Simulation summary

Bi2WO6 (space group C2/m); HSE06 with independent particles, at long wavelengths; long-wavelength birefringence in the independent-particle approximation with HSE06 bands: 0.066; HSE06 independent-particle refractive index in the long-wavelength limit: 2.34
Bi3(TeO6)(BO3) (space group P63); HSE06; cell volume per atom: 14.2 Å3/atom [observed: volume 13.97 Å³/atom (293 K, diffraction)]
Y3Al5O12 garnet; r²SCAN (remark: without LO-TO splitting); ω_max(Γ): 867 cm⁻¹ [observed: highest zone-centre phonon 857 cm⁻¹ (garnet, powder, 300 K, Raman spectroscopy)]
GeSe2 (space group P-3m1), (0001) surface; r²SCAN+rVV10; γ_surf: 0.16 J/m^2
Ba(O2)2 (space group C2/c), (100)-oriented surface; r²SCAN+rVV10; γ_surf: 0.39 J/m^2
Y4Ni3Al (space group Pmm2); r²SCAN; bulk modulus B_0: 73 GPa
Zr4Ru (space group I4/m); r²SCAN; shear elastic modulus: 49 GPa; tensile modulus: 127 GPa
Hg3HfS2Cl6 (space group P21/c); r²SCAN+rVV10; bulk modulus B_0: 26 GPa
Li6Fe2O7 (space group P-1); r²SCAN+U; cell volume per atom: 9.0 Å3/atom
Mg5Ag2 (space group Ibam); r²SCAN, from the optical spectrum; conduction-electron plasma energy: 6.66 eV
HfNb5 (space group Cmmm); Meep, on r²SCAN; wire-grid polarizer extinction ratio at 193 nm: 14.9 dB; transmittance of the wire-grid polariser at a wavelength of 193 nm: 35 %
YNiZn (space group P-62m), (21-30)-oriented surface, without spin polarization; r²SCAN; γ_surf: 1.40 J/m^2
Heusler MgNi2Sb, (110)-oriented surface, without spin polarization; r²SCAN+rVV10; γ_surf: 1.07 J/m^2
Cd2TeSe (space group P-4m2); r²SCAN+rVV10; magnetization M: 0.00 Bohr magnetons per atom
MgIn2SnAs4 (space group I-42m); perturbation theory (r²SCAN); ε_inf specified in the AMSET settings: 10.9
Sc5Pd4Si6 (space group Immm), (011)-oriented surface; r²SCAN+rVV10; γ_surf: 1.78 J/m^2
CaV4O10 (space group Pmm2); Boltzmann equation in the hybrid HSE06; relative coherence contribution to the lattice thermal conductivity at 300 K (BTE, HSE06): 9.62 %; phonon ⟨Γ/ω⟩ at 300 K (HSE06, BTE): 2.49 %
BaNb5O8 (space group P4/m); r²SCAN; r2SCAN London penetration depth λ_L in the clean limit, including any SOC correction: 100 nm; coherence length ξ of the defect-free superconductor from r2SCAN, with any correction for spin-orbit interaction: 1483 nm; electron–phonon coupling constant times mean square phonon energy: 385 meV²; logarithmic moment ω_log of the Eliashberg spectral function at the r2SCAN level, after any spin-orbit correction: 23.7 meV
Tm5Ti3N8 (space group R-3m); r²SCAN; bulk modulus B_0: 220 GPa
beta-VTeO4; r²SCAN+U+rVV10; 4-phonon to total scattering rate ratio τ_4ph⁻¹/τ_tot⁻¹ for heat-carrying modes (phonon BTE, r2SCAN+U, 300 K): 5.9 %; r2SCAN+U BTE phonon MFP at 50% thermal conductivity accumulation at 300 K: 32.4 nm
Ag3TaTe4 (space group P-43m), (110)-oriented surface; r²SCAN+rVV10; γ_surf: 0.51 J/m^2
Ta3Te2 (space group I4/mmm), (001)-oriented surface; r²SCAN; work function φ: 3.71 eV
Ca3MgTe4 (space group R-3m); r²SCAN; bulk modulus B_0: 42 GPa
Au4SiO4 (space group P42/n); r²SCAN; shear elastic modulus: 15 GPa; tensile modulus: 44 GPa